Computed values

crystal  symmetry  method  volume [Å³ per atom]  experiment
Li7Ta11N16  P2/m  DFT-r2SCAN  9.8  -
KCuThS3  Cmcm  DFT-r2SCAN  25.1  -
Hf2ReRh  P4/mmm  DFT-r2SCAN  17.3  -
PbSi9O20  I-4  DFT-r2SCAN  15.5  -
AgCuZnGeO4  I-4  r²SCAN+rVV10  12.5  -
Ir2MnGa  Fm-3m  DFT-r2SCAN  13.9  -
Co5MnAu6O12  C2/m  r²SCAN+U  11.2  -
SnSiO3  P2/c  DFT-r2SCAN  14.9  -
Ca2BCN  Cmcm  DFT-r2SCAN  14.5  -
HfTiAu2  P4mm  DFT-r2SCAN  18.1  -
HfTa2C3  P63/mcm  DFT-r2SCAN  11.5  -
BeSi4Te  P3m1  r²SCAN+rVV10  20.8  -
MgTi6N8  Fm-3m  DFT-r2SCAN  9.8  -
Y2HfN3  R-3m  DFT-r2SCAN  13.4  -
GaReO5  Pnma  DFT-r2SCAN  21.6  -
LiZnSiPN4  I-4  DFT-r2SCAN  9.7  -
Ca4IrO6  R-3c  DFT-r2SCAN  12.7  volume = 12.59 Å³/atom (293 K, diffraction)
Sr7MgPt8F48  R-3  r²SCAN0  15.5  -
TeO2  P2/c  r²SCAN+rVV10  15.8  TeO2 (P41212): volume = 14.66 Å³/atom (diffraction)
Ba2YMoO6  C2/m  r²SCAN+U  14.9  -
Ca2As2O7  Fd-3m  DFT-HSE06  10.6  -
AmF2  Pnma  DFT-r2SCAN  15.3  -
La2Ga2Sb  R-3m  DFT-r2SCAN  28.3  -
SrLa2ZnO5  I4/mcm  DFT-r2SCAN  14.8  -
Mg4PI5  P21/m  DFT-r2SCAN  31.9  -
Cs2Cd2O3  P21/c  r²SCANh  20.6  -
CaPt5  P6/mmm  DFT-r2SCAN  18.1  -
Be2GeO4  I-42d  DFT-HSE06  8.6  -
chalcopyrite zinc silicon phosphide  I-42d  DFT-r2SCAN  18.9  -
CsLa4Zn2GeAsO5  P2/m  DFT-r2SCAN  20.5  -
PrTi2Al20  Fd-3m  DFT-r2SCAN  17.0  volume = 17.35 Å³/atom (298 K, diffraction)
Cu3HfTa3O11  R-3c  r²SCAN+U  11.9  -